Computed values

crystal; symmetry; case; theory; remark; result; experiment
NbO6Sr2Ti; P4/mmm, #123; under biaxial strain of -1.5% in the (001) plane; r2SCAN; -; electronic density of states near the Fermi level (within about 0.2 eV) 0.187 states/eV per atom; -
ordered TiS1.5Se0.5; P3m1, #156; fixed Mo2S3Se cell; PBE+D3(BJ); -; electronic density of states near the Fermi level (within about 0.2 eV) 0.368 states/eV per atom; -
HfS2Se2Ta; Pm, #6; under biaxial strain of -1.5% in the (100) plane; PBE+D3(BJ); -; "electronic density of states near the Fermi level (within about 0.2 eV) 0.328 states/eV per atom; energy relative to the unstrained structure 5.433 meV/atom; mean in-plane stress σ_∥ (positive = tensile) -2.776 GPa"; -
ordered CdS0.5Se0.5; R-3m, #166; -; PBEsol; doubtful; electronic density of states near the Fermi level (within about 0.2 eV) 0.131 states/eV per atom; -
CsCl-type RuSi; Pm-3m, #221; -3% [001] uniaxial strain; PBEsol; doubtful; electronic density of states near the Fermi level (within about 0.2 eV) 0.119 states/eV per atom; -
CrGe3La; P63/mmc, #194; under biaxial strain of -3% in the (0001) plane; PW91; -; "electronic density of states near the Fermi level (within about 0.2 eV) 0.362 states/eV per atom; spin polarization near the Fermi level -49.84 %; maximum site-projected spin moment 1.688 μ_B"; unstrained CrGe3La (hexagonal BaNiO3-type, P63/mmc): ordered moment 1.22 μB (for Cr, neutron diffraction)
CN3Ta2W2; Cm, #8; fixed Ta2Nb2CN3 cell; LDA; -; electronic density of states near the Fermi level (within about 0.2 eV) 0.448 states/eV per atom; -
fct FePt; -; -; PBE; -; "electronic density of states near the Fermi level (within about 0.2 eV) 0.672 states/eV per atom; avg. Fermi velocity v_F 5.023 10⁵ m/s; spin polarization near the Fermi level -41.09 %; G_VRH 93.94 GPa; Hill-averaged Young's modulus 244.3 GPa; C11 381.7 GPa"; -
NiRuSi4; R-3m, #166; under 4.5 GPa; WC; -; electronic density of states near the Fermi level (within about 0.2 eV) 0.339 states/eV per atom; -
LaMg; Pm-3m, #221; fixed LaZn cell; PBE; -; "electronic density of states near the Fermi level (within about 0.2 eV) 0.899 states/eV per atom; avg. Fermi velocity v_F 4.413 10⁵ m/s"; -
Co2Hf; Fd-3m, #227; -; PBE; -; electronic density of states near the Fermi level (within about 0.2 eV) 1.444 states/eV per atom; -
C54-Si2Ti; -; -; SCAN; -; electronic density of states near the Fermi level (within about 0.2 eV) 0.342 states/eV per atom; -
TaW; P4/nmm, #129; -; LDA; -; "electronic density of states near the Fermi level (within about 0.2 eV) 0.620 states/eV per atom; avg. Fermi velocity v_F 6.978 10⁵ m/s"; -
AgNaSn; P63/mmc, #194; -; LDA; -; electronic density of states near the Fermi level (within about 0.2 eV) 0.393 states/eV per atom; -
CN2NbW2; Cm, #8; under biaxial strain of +1.5% in the (001) plane; PBEsol; -; "electronic density of states near the Fermi level (within about 0.2 eV) 0.303 states/eV per atom; energy relative to the unstrained structure 10.38 meV/atom; mean in-plane stress σ_∥ (positive = tensile) 10.59 GPa"; -
Co3Ir; Pmm2, #25; -; PBEsol; doubtful; "electronic density of states near the Fermi level (within about 0.2 eV) 1.143 states/eV per atom; spin polarization near the Fermi level -5.52 %"; -
inverse perovskite InLa3N; -; -; RPBE; -; electronic density of states near the Fermi level (within about 0.2 eV) 0.462 states/eV per atom; -
2H-S2Ta; -; -; PBE+SOC; -; electronic density of states near the Fermi level (within about 0.2 eV) 0.720 states/eV per atom; -
ordered Sn1.5Ge0.5C; P3m1, #156; -; PBE+SOC; -; electronic density of states near the Fermi level (within about 0.2 eV) 0.213 states/eV per atom; -
BaMn2Sb2; I4/mmm; on the lattice of BaMn2As2; LDA; -; "electronic density of states near the Fermi level (within about 0.2 eV) 0.586 states/eV per atom; maximum site-projected spin moment 2.704 μ_B"; unstrained BaMn2Sb2 (tetragonal ThCr2Si2-type, I4/mmm): ordered moment 3.83 μB (single crystal, for Mn, 6 K, single-crystal neutron diffraction)
N4ScTi3; Pm-3m, #221; -; PBEsol; -; electronic density of states near the Fermi level (within about 0.2 eV) 0.383 states/eV per atom; -
BaGe2SrZn2; P-6m2, #187; -; RPBE; -; electronic density of states near the Fermi level (within about 0.2 eV) 0.345 states/eV per atom; -
CSi3; P3m1, #156; +0.5% [0001] uniaxial strain; PBE; -; "electronic density of states near the Fermi level (within about 0.2 eV) 0.222 states/eV per atom; avg. Fermi velocity v_F 5.007 10⁵ m/s; energy relative to the unstrained structure 0.358 meV/atom; axial stress under uniaxial loading (tensile positive) 1.371 GPa"; -
AlIn3N3Sb; Pmm2, #25; applied [100]–[001] shear of +2.4%; PBEsol; -; "electronic density of states near the Fermi level (within about 0.2 eV) 0.160 states/eV per atom; energy relative to the unstrained structure 1.516 meV/atom; shearing stress 1.135 GPa"; -
Ge2IrNi3Si2; Pm, #6; under 3 GPa; LDA; -; electronic density of states near the Fermi level (within about 0.2 eV) 0.273 states/eV per atom; -
AuNb6Pt; Pm-3, #200; (001)-plane biaxial strain: -2.4%, cell clamped out of plane; r2SCAN; -; "electronic density of states near the Fermi level (within about 0.2 eV) 1.106 states/eV per atom; energy relative to the unstrained structure 35.38 meV/atom; mean in-plane stress σ_∥ (positive = tensile) -13.80 GPa"; -
Hf2MoN3; P-3m1, #164; under biaxial strain of +1.2% in the (0001) plane; LAK; -; electronic density of states near the Fermi level (within about 0.2 eV) 0.454 states/eV per atom; -
AsGaP2Sb2; P3m1, #156; fixed In2GaP2As cell; PBE; -; electronic density of states near the Fermi level (within about 0.2 eV) 0.472 states/eV per atom; -
NbS8W3; -; free-standing 2D crystal; r2SCAN; -; electronic density of states near the Fermi level (within about 0.2 eV) 0.281 states/eV per atom; -
MnP-type IrSi; Pnma; +6.75% shear strain between [100] and [010]; r2SCAN; -; "electronic density of states near the Fermi level (within about 0.2 eV) 0.350 states/eV per atom; energy relative to the unstrained structure 20.00 meV/atom; shearing stress 6.349 GPa"; -
GaSbSe2Te; Pm, #6; +1.5% [100] uniaxial strain; PBE+D3(BJ); -; "electronic density of states near the Fermi level (within about 0.2 eV) 0.305 states/eV per atom; energy relative to the unstrained structure 0.927 meV/atom; axial stress under uniaxial loading (tensile positive) 0.703 GPa"; -
NiAs-type BiPt; -; -; r2SCAN; -; "electronic density of states near the Fermi level (within about 0.2 eV) 0.460 states/eV per atom; avg. Fermi velocity v_F 9.102 10⁵ m/s"; -